First-principles data

With PET-OMAD-S (machine-learned potential), we obtain for Mo2Nb in I4/mmm a lowest optical-branch frequency at the BZ center (negative for an imaginary mode) of 185.5 1/cm. Calculations on Al4TeSe2S in P3m1 with r²SCAN+D3(BJ) yield a hole eff. mass (directional harmonic avg.) of 0.318 m0. Calculations on PbCl2-type BaF2 with GGA-PBE yield an atomic volume of 18.6 A^3/atom. Experiment gives BaF2 (Fm-3m) a volume of 19.86 Å³/atom (diffraction). Calculations on Ni9Mo2Ti in R3m with SCAN yield a calculated band gap of 0.00 eV.